Lattice constant a: calculated and measured

ScCl (R-3m). Experiment gives 3.473 Å (single crystal, X-ray diffraction). Calculations give 3.498 Å with r²SCAN+D3(BJ) and 3.461 Å with PBE+D3(BJ).

KBa4Sb3O (I4/mcm). Experiment gives 8.824 Å. Calculations give 8.905 Å with DFT-r2SCAN and 8.933 Å with DFT-PBE.

TmFe4Si2 (P42/mnm). Measurements give 7.123 Å (powder X-ray diffraction). Calculations give 6.937 Å with DFT-PBEsol.

hexagonal V2N. Measurements give 4.917 Å (β) and 4.91 Å (β, hexagonal ε-Fe2N type, at nitrogen-rich phase boundary). Calculations give 4.852 Å with DFT-PBEsol and 4.874 Å with DFT-r2SCAN.

ScFe4Si2 (P42/mnm). Experiment gives 6.947 Å (ZrFe4Si2 type, X-ray diffraction). Calculations give 6.868 Å with DFT-PBE and 6.794 Å with DFT-PBEsol.

YbTe (Fm-3m). Measurements give 6.35 Å (powder X-ray diffraction), 6.357 Å, 6.366 Å (diffraction) and 6.353 Å (NaCl type). Calculations give 6.4 Å with DFT-HSE06, 6.073 Å with DFT (LDA) and 6.159 Å with DFT-PBEsol.

epsilon-Ti2N (P42/mnm). In the lab it is 4.94 Å (ε, tetragonal). Calculations give 4.954 Å with DFT-PBE, 4.904 Å with DFT-PBEsol and 4.936 Å with DFT-r2SCAN.

L12 Ni3In. Measurements give 3.75 Å (powder). Calculations give 3.683 Å with DFT-PBEsol, 3.699 Å with DFT-r2SCAN and 3.744 Å with DFT-PBE.

Yb4Os7Ge6 (Im-3m). In the lab it is 8.288 Å (U4Re7Si6 type). Calculations give 8.268 Å with DFT-r2SCAN.

pyrite-type NiP2. Measurements give 5.483 Å (pyrite, 298 K) and 5.471 Å (pyrite, single crystal). Calculations give 5.436 Å with DFT-r2SCAN and 5.396 Å with DFT-PBEsol.

CeCuGe (P63/mmc). Experiment gives 4.291 Å (diffraction), 4.299 Å (polycrystal, powder X-ray diffraction), 4.311 Å (diffraction) and 4.302 Å (diffraction). Calculations give 4.2 Å with DFT-PBEsol.

MnN (I4/mmm). Experiment gives 2.994 Å (synchrotron powder X-ray diffraction). Calculations give 2.903 Å with DFT-PBEsol.